DFT results

r2SCAN+D4 run on CdHg2SSe2 (space group Cm), Cl substituting for S, 1 in 6 (remark: doubtful: it includes the strain energy of another functional's geometry) finished: substitutional energy = -0.11 eV
r2SCAN run on Sc2Zn3Al (space group P63/mmc), neutral Zn vacancy, 36-atom cell, from the pure elements finished: formation enthalpy = 1.74 eV
PET-OMat-S (machine-learned potential) run on (100)-oriented ordered Ga₀.₅Al₀.₅Sb surface (space group Pmn2₁), 4.3 Å slab finished: surface energy γ = 0.40 J/m^2
PBEsol run on Fe₆Co₃PtNi₂ (space group Imm2), neutral Co on the Ni site (next to 4 Co and 8 Fe), 36-atom supercell finished: density of states within about 0.4 eV of the Fermi energy = 1.194 states/eV per atom, spin polarization P close to the Fermi level = -24.40 %, total spin magnetic moment of the cell = 65.22 Bohr magnetons, maximum spin magnetic moment on a single atom = 2.606 Bohr magnetons
r2SCAN run on CaYAgAl (space group F-43m), neutral Y vacancy, 32-atom cell finished: mean outward displacement of first-shell atoms from the defect site = 0.122 Å, maximum displacement of a host atom from its unrelaxed position = 0.174 Å
r2SCAN run on (100)-oriented CaTi₂Ga₄ surface (space group I4/mmm), 3.4 Å slab finished: surface energy γ = 1.55 J/m^2
PBEsol run on (110)-oriented RhCu₄Al₅ surface (space group P4/m), 9.3 Å slab finished: electron work function = 4.33 eV
HSE06 run on KAt (space group Fm3̄m) finished: computed band-gap energy = 3.85 eV
PBEsol run on RbTlS (space group C2/m), neutral Tl on the S site, 36-atom supercell (remark: doubtful: it relaxed to a cell whose proportions differ from the given one's by over 8%) finished: total spin magnetic moment of the cell = 1 Bohr magnetons, maximum spin magnetic moment on a single atom = 0.134 Bohr magnetons
HSE06 run on Li3TaO4 (space group Pmn21) finished: V/N = 11.3 Å³/atom; vs measured: Li3TaO4 (C2/c): volume 9.43 Å³/atom (293 K, diffraction)
PBEsol run on beta′-Mg₉Si₅, Ag at the Mg position (4-fold site), site fraction 1/18 finished: substitutional energy = 0.27 eV
MACE-MPA-0 (machine-learned potential) run on YAgAl (space group P6̄m2) finished: lowest Γ-point phonon frequency excluding acoustic modes (imaginary reported as negative) = 55.47 cm-1
LDA run on BiInS3 (space group Pnma), Cd substituting for Bi, 1 in 8 (remark: doubtful: it includes the strain energy of another functional's geometry) finished: substitutional energy = 1.10 eV
PBEsol run on Y6CoCu5 (space group Immm), (001) surface, 14.4 Å film finished: density of states within about 0.2 eV of the Fermi energy = 0.759 states/eV per atom
r2SCAN+D3(BJ) run on (010)-oriented Cs₂NaVO₄ surface (space group P2₁/m), 15.3 Å slab finished: computed direct band gap = 4.025 eV
PBEsol run on ZnAl4As4Se (space group R3m) finished: lowest Γ-point phonon frequency excluding acoustic modes (imaginary reported as negative) = 44.86 cm-1
r2SCAN run on (110)-oriented WO₂ surface (space group Fm3̄m), 3.5 Å slab finished: mean nearest-neighbour (NN) spacing = 2.004 Å, geometric slab thickness excluding atomic radii = 1.968 Å, shortest interatomic distance d_min = 2.004 Å
PBEsol run on rock-salt ZrC (space group Fm-3m), F substituting for C, 1 in 16 finished: density of states within about 0.4 eV of the Fermi energy = 0.216 states/eV per atom
r2SCAN run on Ba₅Ga₂Sb (space group Fmmm), Sr at the Ba position (4-fold site), site fraction 1/20 finished: density of states within about 0.4 eV of the Fermi energy = 0.867 states/eV per atom
rVV10 run on Sb4STe5 (space group Cm), sheet, 1 layer finished: cleavage energy = 0.42 J/m^2
EAM (force field) run on Ta3W2Mo (space group P4/mmm), (110) surface, 9.1 Å film finished: surface energy γ = 2.19 J/m^2
r2SCAN+SOC run on Pt₃Pd₂Zn₄ (space group P3̄m1) finished: density of states within about 0.4 eV of the Fermi energy = 0.306 states/eV per atom
r2SCAN run on HfTi₂Si₂ (space group P4/mbm), neutral Hf on the Ti site, 30-atom supercell finished: density of states within about 0.4 eV of the Fermi energy = 0.654 states/eV per atom
r2SCAN run on Zr₃Ni₄Ge₄ (space group Immm) finished: length of lattice vector a = 3.917 Å, unit cell dimension b = 6.499 Å, c-axis length = 12.94 Å, ρ = 8.056 g cm⁻³, mean nearest-neighbour (NN) spacing = 2.501 Å, average distance d_avg from Zr to the 6 nearest atoms = 2.811 Å